Q: What does DFT-PBEsol give for CoAl₄ (space group R-3m)?
A: The D(E) averaged from about 0.4 eV below to about 0.4 eV above E_F is 0.533 states/eV per atom, the spin polarisation in the vicinity of the Fermi level is -15.93 % and the largest on-site spin moment is 0.659 μB.

Task: estimate the hybrid DFT (HSE06) result for BaSrTi₂O₆ (BST 50/50) (space group Pm).
Answer: calculated widest band gap in the vicinity of the Fermi level 3.355 eV and calculated energy separation between the highest filled and lowest empty states 3.355 eV
In the lab, Ba0.5Sr0.5TiO3 (alloy, Pm-3m) shows an optical gap of 3.96 eV (film).

Q: What does DFT-PBEsol give for Ca₃In₂As₄ (space group Pnnm)?
A: The lattice parameter a is 6.517 Å, the lattice parameter b is 16.04 Å and the unit cell dimension c is 4.326 Å.
When it is measured, a = 6.595 Å (crystal structure determination, on the paper's own axes).

Q: What does rev-vdW-DF2 give for a neutral C interstitial in WC (space group R3m) (28-atom cell) (remark: doubtful: the result may have an error that comes from the set-up or the analysis)?
A: The maximum change in position of a host atom is 1.264 Å.

Task: estimate the DFT-PBE result for platinum incorporated on the copper sublattice in SrCaCu₂Sb₂ (space group P-3m1) (sublattice concentration 1/8).
Answer: lattice parameter a 4.503 Å, unit cell dimension c 8.653 Å, average distance from the dopant site to its 3 nearest neighbors 2.663 Å and relative change in volume per atom 0.712 %

Task: estimate the r2SCAN+D3(BJ) result for ZnScGaO₄ (space group Imma).
Answer: mean atomic volume 11 Å³ per atom

Task: estimate the PET-OMat-S (machine-learned potential) result for phosphorus incorporated on the sulfur sublattice in O3-type sodium thiochromite (sublattice concentration 1/14).
Answer: substitutional energy 1.9 eV

Q: What does vdW-DF-cx give for ScGaAl₂P₄ (space group P4/mmm) ((001) biaxial strain, ε_∥ = +3%)?
A: The D(E) averaged from about 0.4 eV below to about 0.4 eV above E_F is 0.278 states/eV per atom.